{"formula": "(111) W surface", "case": "film 21.1 angstroms in thickness", "xc": "AM05", "electron work function [eV]": 4.15, "experiment": "work function 4.4 eV (single crystal, (111) face, clean surface)"}
{"formula": "VNbZnCdO7", "sg": "P1", "case": "aluminum substitutional on cadmium, substituted fraction x = 1/4", "xc": "PBE", "a [angstrom]": 5.289, "cell parameter along the b axis [angstrom]": 5.449, "c-axis length [angstrom]": 5.784, "average distance from the dopant site to its 6 nearest neighbors [angstrom]": 2.072, "relative change in volume per atom [%]": -3.288}
{"formula": "α-quartz SiO2", "sg": "P3221", "xc": "LDA", "volume per atom [Å^3/atom]": 11.5, "experiment": "volume 12.57 Å³/atom (diffraction)"}
{"formula": "Hf-Ni compound HfNi3", "sg": "P63/mmc", "xc": "PBE", "density of electronic states g(E) within roughly 0.4 eV on either side of the Fermi level [states/eV per atom]": 0.380}
{"formula": "perovskite CrLuO3", "xc": "PBEsol", "remark": "not the ground state", "calculated electronic band gap [eV]": 1.10}
{"formula": "MoP", "sg": "P63/mmc", "xc": "PBE", "calculated electronic band gap [eV]": 0.00, "experiment": "MoP (P-6m2): band gap 0 eV (a metal, no gap)"}
{"formula": "gallium phosphide GaP", "case": "(110) facet, film 7.8 angstroms in thickness", "xc": "HSE06@PBE", "CBM depth below vacuum [eV]": 3.85, "experiment": "electron affinity 3.74 eV ((110) face, photoemission ionisation energy less the band gap)"}
{"formula": "CoPdNi", "sg": "I4mm", "xc": "PBEsol", "net spin moment [μ_B/atom]": 0.92}
{"formula": "Gd-Pt compound GdPt3", "case": "(111)-oriented film, t ≈ 9 Å, outermost Gd atoms replaced with Zr", "xc": "r2SCAN", "net spin moment [μ_B/atom]": 0.89}
{"formula": "B3 MgO", "xc": "r2SCAN", "volume per atom [Å^3/atom]": 11.8, "experiment": "MgO (Fm-3m): volume 9.31 Å³/atom (296 K, diffraction)"}
{"formula": "ordered SnS1.5Te0.5", "sg": "P3m1", "xc": "PBE+D3(BJ)", "a [angstrom]": 3.749, "c-axis length [angstrom]": 11.95}
{"formula": "TiCrSb2", "sg": "P-3m1", "xc": "LDA", "remark": "doubtful", "density of electronic states g(E) within roughly 0.2 eV on either side of the Fermi level [states/eV per atom]": 0.578, "spin polarization near the Fermi level [%]": -15.73}
{"formula": "Li4GeS4", "sg": "Cmcm", "xc": "PBE", "density ρ [g/cm3]": 2.220, "average nearest-neighbor distance [angstrom]": 2.317, "a [angstrom]": 9.622, "cell parameter along the b axis [angstrom]": 9.157, "c-axis length [angstrom]": 7.764, "average distance between S and its 5 nearest neighbours [angstrom]": 2.428, "experiment": "Li4GeS4 (orthorhombic, Pnma): density 2.255 g/cm³ (X-ray density)"}
{"formula": "SrSbSe2F", "sg": "P4/nmm", "xc": "PBEsol+D3(BJ)", "remark": "doubtful: it includes the strain energy of another functional's geometry", "E_f [eV per atom]": -1.84}
{"formula": "Sb3GaSe2S2Te2", "case": "freestanding sheet", "xc": "HSE06", "calculated electronic band gap [eV]": 0.67}
{"formula": "GaAl5Sb6", "sg": "P3m1", "case": "neutral Sb interstitial, 36-atom cell", "xc": "HSE06", "remark": "doubtful", "total magnetic moment per cell [μ_B]": 0.000, "highest spin magnetic moment among all atomic sites [μ_B]": 0.000}